First-principles data

According to r2SCAN+rVV10, Cs3AuSe in P4/nmm has a volume of 44 Å³/atom.

At the r2SCAN level, orthorhombic Mg6Sn2Si in Immm shows a volume of 24 Å³/atom.

At the r2SCAN level, Zr4Os3 in I4/mmm (no spin) shows a volume of 18 Å³/atom.

At the r2SCAN level, triclinic Rb3NbO2(O2)2 in P1 shows a volume of 19 Å³/atom.

According to r2SCAN, zircon-type europium phosphate has a volume of 13 Å³/atom. Measurements on EuPO4 (P21/c) find a volume of 11.57 Å³/atom (diffraction).

According to r2SCAN, triclinic Ra4SrUO8 in P1 has a volume of 21 Å³/atom.

According to r2SCAN, orthorhombic Ba2SiO4 (barium orthosilicate) in Cmcm has a volume of 17 Å³/atom. When Ba2SiO4 (Pnma) is measured, the volume is 15.84 Å³/atom (diffraction).

At the PBE level, tetragonal La3Ti2N6 in I4/mmm shows a volume of 15 Å³/atom.

At the r2SCAN level, orthorhombic VOs2 in Pnma shows a volume of 14 Å³/atom.

At the r2SCAN level, monoclinic Na3ScO3 in C2/m shows a volume of 15 Å³/atom.

According to PBE, cubic ErNi4Cd in F-43m has a volume of 14 Å³/atom.

At the optB86b-vdW level, orthorhombic TlAgS in Cmcm shows a volume of 25 Å³/atom.

According to PBE, tetragonal Mn6Pt2N in P4/mmm has a volume of 13 Å³/atom.

At the r2SCAN level, rhombohedral KLiGa2H8 in R-3 shows a volume of 13 Å³/atom.

At the r2SCAN+rVV10 level, trigonal LaAgCd2Te4 in P3m1 shows a volume of 34 Å³/atom.

At the r2SCAN+rVV10 level, monoclinic Nd2O2(SO4) in C2/c shows a volume of 13 Å³/atom. In the lab, Nd2O2(SO4) (I222) shows a volume of 12.90 Å³/atom (300 K, diffraction).

According to r2SCAN+rVV10, hexagonal CsNbCl6 (cesium hexachloroniobate(V)) in P6_3mc has a volume of 32 Å³/atom.

According to r2SCAN, tetragonal Ca5Ir2Ge in I4/mcm has a volume of 26 Å³/atom.

According to optB86b-vdW, tetragonal ZrSiBr in P4/nmm has a volume of 21 Å³/atom.

According to r2SCAN+U, monoclinic KMn2F7 in C2/c has a volume of 15 Å³/atom.

According to r2SCAN, trigonal HfBe2C2 in P-3m1 has a volume of 9 Å³/atom.

At the HSE06 level, trigonal CsB2O3F in P3 shows a volume of 14 Å³/atom.

According to r2SCAN+U, triclinic MnFeIn2O6 in P1 has a volume of 11 Å³/atom.

According to PBE, cubic TaPtSn in F-43m has a volume of 21 Å³/atom.